When ZnSnCTe (space group I212121, No. 24) (+1% (001) biaxial strain) is calculated with PBE, the a-axis lattice constant is 5.429 Å, the lattice parameter b is 5.548 Å, the unit-cell edge length c is 12.03 Å, the crystal density is 5.933 g/cm3, the nearest-neighbor distance averaged over all atoms is 2.314 Å and the shortest Sn–neighbor distance in the first coordination shell is 2.239 Å.
We ran PBE on Hg2ZnTe3 (space group Imm2, No. 44) (-0.75% strain applied along the [100] axis) and found that its d_max from Te to its first coordination shell is 2.877 Å and its average strain perpendicular to the loading direction is 0.227 %.
When rutile-type vanadium difluoride (+1% (001) biaxial strain) is calculated with PBE+U, the harmonic average of the effective mass of holes over crystal directions is 3.071 mₑ, the max. atomic spin moment m_s is 2.793 Bohr magnetons, the ΔE vs. the undeformed cell is 1.167 meV per atom and the mean in-plane stress σ_∥ (positive = tensile) is 1.385 GPa.
When WMo2Si6 (space group C222) (-4.5% biaxial strain in the (001) plane, other dimensions held) is calculated with PBEsol (remark: doubtful: the gap is so narrow that the bands may be crossed or inverted), the calculated smallest valence-to-conduction band gap at the same k-point is 0.605 eV.
When Sn2GeC (space group P3m1) is calculated with PBE, the ⟨v_F⟩ is 4.024 10⁵ m/s.
When an ultrathin sheet of GeSb2Se2Te2 (both in-plane lattice constants changed by +1.5%) is calculated with HSE06@PBE (remark: doubtful: the step to a band edge, which was taken from another method's bands, may not hold here), the calculated E_g is 0.84 eV.
When BaCaTi2O6 (space group Fm-3m, No. 225) (+3% (110) biaxial strain) is calculated with PET-OMAD-S (machine-learned potential) (remark: without LO-TO splitting), the highest-frequency Γ mode without LO–TO splitting is 754 cm-1.
We ran PBEsol on Pb4TeSe3 (space group Pm-3m, No. 221) and found that its lowest zone-centre optic mode frequency (negative when imaginary) is 10.20 cm-1.
When MnRhSi (space group Pnma, No. 62) is calculated with PBEsol, the calculated E_g is 0.00 eV.
Measurements on Zn0.75Mg0.25S (alloy, P63mc) find a band gap of 3.95 eV (film, 300 K, optical transmission). When MgZn3S4 (space group R-3m, No. 166) is calculated with HSE06, the calculated smallest valence-to-conduction band gap at the same k-point is 1.574 eV.
When Ga3AlN4 (alloy, P63mc) is measured, the band gap is 3.95 eV (film, 106 nm, 300 K, spectroscopic ellipsometry). When Ga3AlN4 (space group P-43m, No. 215) (-0.8% (001) biaxial strain) is calculated with HSE06@PBE, the calculated smallest valence-to-conduction band gap at the same k-point is 3.682 eV.
When an ultrathin sheet of vanadium trichloride is calculated with revTPSS (remark: not the ground state), the magnetic moment is 0.00 μ_B/atom.
We ran PBE0 on Mo2SSe2Te (space group P3m1, No. 156) (at 2 GPa) and found that its calculated E_g is 1.46 eV.
When KMgHBr2 (space group Pmmm, No. 47) is calculated with GW (G0W0@PBE), the calculated E_g is 6.35 eV.
We ran PBE0@PBE on GaAlN2 (space group Pmn21, No. 31) (-3% (100) biaxial strain) and found that its calculated E_g is 5.24 eV.
When Zn4HfSnO8 (space group P2/m) is calculated with PBE, the average volume per atom is 12.1 Å³ per atom.
We ran LDA on AgBiGe2P4 (space group I-4, No. 82) and found that its average volume per atom is 22.4 Å³ per atom.
We ran SCAN on Ge5C (space group P3m1, No. 156) (remark: doubtful) and found that its electronic DOS in a window of about ±0.2 eV centered on the Fermi energy is 0.065 states/eV per atom.
When a sheet of BiSbSe3 (-2% uniaxial strain along a shortest lattice vector) is calculated with PBEsol, the electron affinity χ is 4.92 eV.
We ran PBE on Li2MnV3O8 (space group R3m, No. 160) and found that its max. atomic spin moment m_s is 4.407 Bohr magnetons.
We ran PBEsol on hafnium zirconate (space group P21/c, No. 14) and found that its crystal density is 7.336 g/cm3, its nearest-neighbor distance averaged over all atoms is 2.088 Å, its a-axis lattice constant is 5.816 Å, its lattice parameter b is 4.840 Å, its unit-cell edge length c is 5.816 Å and its β angle of the conventional unit cell is 112.7 degrees.
When ZrNb2MoN4 (space group P2/m, No. 10) (ε = +1.6% along [010], all other strain components zero) is calculated with PBEsol, the electronic DOS in a window of about ±0.2 eV centered on the Fermi energy is 0.298 states/eV per atom, the ΔE vs. the undeformed cell is 3.999 meV per atom and the stress along the uniaxial loading direction (positive for tension) is 7.534 GPa.
We ran PBEsol on GeCSe4 (space group C2/m, No. 12) (remark: doubtful) and found that its harmonic average of the effective mass of holes over crystal directions is 0.147 mₑ.
When PbGe (space group F-43m, No. 216) is calculated with LDA, the electronic DOS in a window of about ±0.2 eV centered on the Fermi energy is 0.164 states/eV per atom and the ⟨v_F⟩ is 8.418 10⁵ m/s.
We ran rev-vdW-DF2 on Ge8SSe7 (space group Pm, No. 6) and found that its ΔH_f is -0.26 eV atom⁻¹.
When BaSnTi2O6 (space group P4/mmm, No. 123) is calculated with PBE, the ΔH_f is -2.77 eV atom⁻¹.
Measurements on Cd0.8Zn0.2Te (alloy, F-43m) find an optical gap of 1.57 eV (300 K, transmission cut-on energy, optical transmission). When Cd4ZnTe5 (space group Imm2) (-3% biaxial strain in the (001) plane) is calculated with GLLB-SC, the calculated E_g is 1.33 eV.
When LaPt2GeSn (space group Pmm2, No. 25) is calculated with PBEsol, the electronic DOS in a window of about ±0.2 eV centered on the Fermi energy is 0.550 states/eV per atom.
We ran PBEsol on HfMoN2 (space group P3m1, No. 156) (-2.4% (0001) biaxial strain) and found that its calculated E_g is 0.00 eV.
When Al2B2N3Sb (space group Amm2, No. 38) (at 4 GPa) is calculated with LDA, the electronic DOS in a window of about ±0.2 eV centered on the Fermi energy is 0.163 states/eV per atom.
We ran LDA on Zr2SnMoS8 (space group P2/m) (remark: doubtful: it includes the strain energy of another functional's geometry) and found that its ΔH_f is -1.11 eV atom⁻¹.
We ran r2SCAN on As3Ga3N4Sb2 (space group P3m1, No. 156) and found that its electronic DOS in a window of about ±0.4 eV centered on the Fermi energy is 0.314 states/eV per atom.